HSE06@PBE run on SnSi4 (C2) finished: calculated band gap = 1.04 eV
r2SCAN meta-GGA run on TiNbCN (#119) finished: calculated band gap = 0.00 eV
HSE06@PBE run on NaCl, slab cut parallel to the (110) plane, ~8 Å thick, outermost Na replaced by K finished: calculated band gap = 5.58 eV
PBEsol+D3(BJ) run on SrCu2Sb2 (P4/nmm) finished: calculated band gap = 0.00 eV [lab value: band gap = 0 eV (a metal, no gap)]
DFT (PBE) run on Ta2NbN5 (#36) finished: calculated band gap = 1.02 eV
HSE06 hybrid DFT run on CaCl2-type CaBr2 (#58) finished: calculated band gap = 6.00 eV
r2SCAN meta-GGA run on ordered GaP0.5Sb0.5 (#115) finished: calculated band gap = 0.49 eV
HSE06@PBE run on CdHgZnTe3 (Imm2), (010) surface, 9.0 Å film finished: calculated band gap = 1.79 eV
DFT (PBEsol) run on Fe3Co (Cmmm), (010) surface, 6.0 Å film finished: calculated band gap = 0.00 eV
DFT-LDA run on Ga3P3H2 (R3m) finished: calculated band gap = 1.31 eV
HSE06@PBE run on t-BaSnF4 finished: calculated band gap = 4.47 eV
r2SCAN meta-GGA run on Mg3Sc (111) surface (#221), 7.8 Å slab finished: calculated band gap = 0.00 eV
rev-vdW-DF2 run on IrCuAl2 (110) surface (#67), 4.3 Å slab finished: calculated band gap = 0.00 eV
DFT-LDA run on TaN (#194) finished: calculated band gap = 0.00 eV [lab value: TaN (ε, hexagonal, P-62m): band gap = 0 eV (a metal, no gap)]
HSE06@PBE run on cubic AlF3 finished: calculated band gap = 9.87 eV [lab value: AlF3 (R-3c): band gap = 11.0 eV (approximate value)]
DFT (PBE) run on BiSb3Se2S2Te2, free-standing 2D crystal finished: calculated band gap = 0.94 eV
HSE06@PBE run on beta-Ga2O3 (C2/m) finished: calculated band gap = 4.02 eV [lab value: band gap = 4.6 eV (β)]
RPBE run on zinc-blende BN (110) surface, 8.9 Å slab finished: calculated band gap = 2.35 eV [lab value: bulk BN (β, F-43m): band gap = 6.27 eV (indirect)]
DFT-LDA run on MgPb4SnSe6 (#10) finished: calculated band gap = 0.00 eV
r2SCAN meta-GGA run on AuInSn (R-3m), (10-11) surface, 8.0 Å film finished: calculated band gap = 0.00 eV
r2SCAN+rVV10 run on In, (10-11) film, about 12 Å thick, with Sn for the outermost In finished: calculated band gap = 0.00 eV
DFT (PBEsol) run on matlockite-type PbFBr (100) surface, 10.4 Å slab finished: calculated band gap = 2.75 eV
rev-vdW-DF2 run on InS (#194), free-standing 2D crystal, 3 ML finished: calculated band gap = 1.08 eV [lab value: bulk InS (orthorhombic, Pnnm): band gap = 1.9 eV]
SCAN run on B1 SrS (110) surface, 4.2 Å slab finished: calculated band gap = 3.16 eV [lab value: bulk SrS (Fm-3m): band gap = 4.1 eV (298 K)]